Calculations on LiBO2 [P212121] (gap: HSE06, wavelength: 193, thickness: 500) with r2SCAN with independent particles and HSE06's gap yield a spread of the onset of absorption between polarisations of 0.25 eV, an absorption coefficient at 193 nm of 0.00 per μm, an electronic permittivity by independent particles of 2.68 and a Abbe number of 108.0.
Calculations on Ga₅AlB₆O₁₈ [P-1] (gap: G0W0, wavelength: 265, thickness: 500) with r2SCAN with independent particles and G0W0's gap yield a spread of the onset of absorption between polarisations of 0.78 eV, an absorption coefficient at 265 nm of 0.00 per μm, an electronic permittivity by independent particles of 3.02 and a Abbe number of 90.2.
With r2SCAN+rVV10 with independent particles and HSE06's gap, we obtain for MoO₃ (molybdenum trioxide) [Pm] (gap: HSE06, wavelength: 589, thickness: 500) a spread of the onset of absorption between polarisations of 0.50 eV, an absorption coefficient at 589 nm of 0.00 per μm, a limiting solar efficiency of a film 500 nm thick of 1.0 % and an electronic permittivity by independent particles of 5.37. Experimentally, MoO3 (Pnma) has an electronic permittivity of 5.31.
Calculations on TiP₂O₆ [R-3] (gap: G0W0, wavelength: 589, thickness: 500) with r2SCAN+rVV10 with independent particles and G0W0's gap yield a spread of the onset of absorption between polarisations of 0.15 eV, an absorption coefficient at 589 nm of 0.00 per μm, an electronic permittivity by independent particles of 3.41 and a Abbe number of 29.9.
With r2SCAN with independent particles and G0W0's gap, we obtain for BPO4 [P-43n] (gap: G0W0, wavelength: 157, thickness: 500) a spread of the onset of absorption between polarisations of 0.00 eV, an absorption coefficient at 157 nm of 0.00 per μm, an electronic permittivity by independent particles of 2.08 and a Abbe number of 128.3. As measured, BPO4 (tetragonal I-4) has an electronic permittivity of 2.7 (single crystal, in the basal plane, 300 K, FTIR reflectivity).
With r2SCAN with independent particles and G0W0's gap, we obtain for InNaCs₂H₆ [R-3m] (gap: G0W0, wavelength: 589, thickness: 500) a spread of the onset of absorption between polarisations of 0.18 eV, an absorption coefficient at 589 nm of 0.00 per μm, an electronic permittivity by independent particles of 3.17 and a Abbe number of 28.5.
With r2SCAN with independent particles and r2SCAN's gap, we obtain for Sr2AsI [R-3m] (gap: own, wavelength: 450, thickness: 500) a spread of the onset of absorption between polarisations of 0.15 eV, an absorption coefficient at 450 nm of 16.88 per μm, a limiting solar efficiency of a film 500 nm thick of 21.0 % and an electronic permittivity by independent particles of 5.71.
With r2SCAN+rVV10 with independent particles and HSE06's gap, we obtain for double perovskite Cs2AgGaBr6 [Fm-3m] (gap: HSE06, wavelength: 589, thickness: 500) a spread of the onset of absorption between polarisations of 0.00 eV, an absorption coefficient at 589 nm of 4.50 per μm, a limiting solar efficiency of a film 500 nm thick of 17.6 % and an electronic permittivity by independent particles of 4.40.
With r2SCAN with independent particles and G0W0's gap, we obtain for BeSiO3 [Aem2] (gap: G0W0, wavelength: 160, thickness: 500) a spread of the onset of absorption between polarisations of 0.15 eV, an absorption coefficient at 160 nm of 0.00 per μm, an electronic permittivity by independent particles of 2.31 and a Abbe number of 121.3.
With r2SCAN with independent particles and G0W0's gap, we obtain for alpha-lanthanum sulfide (gap: G0W0, wavelength: 589, thickness: 500) a spread of the onset of absorption between polarisations of 0.52 eV and an absorption coefficient at 589 nm of 0.00 per μm.
Calculations on CoKO₂ [I-42d] (gap: HSE06, wavelength: 589, thickness: 500) with r2SCAN+U with independent particles and HSE06's gap yield a spread of the onset of absorption between polarisations of 0.13 eV, an absorption coefficient at 589 nm of 0.00 per μm, a limiting solar efficiency of a film 500 nm thick of 6.8 %, an electronic permittivity by independent particles of 3.97 and a Abbe number of 8.0.
With r2SCAN+rVV10 with independent particles and HSE06's gap, we obtain for GaLi₃P₂ [Cmce] (gap: HSE06, wavelength: 589, thickness: 500) a spread of the onset of absorption between polarisations of 0.22 eV, an absorption coefficient at 589 nm of 0.03 per μm, a limiting solar efficiency of a film 500 nm thick of 10.9 % and an electronic permittivity by independent particles of 7.32.